HInO₂ (space group Pmn2₁, #31), uniaxially strained by +3% along [001] / HSE06@PBE / computed band gap Eg: 3.40 eV [experiment: HInO2 (Pmn21): optical gap 3.7 eV (at an unstated temperature, by diffuse reflectance, on a powder)]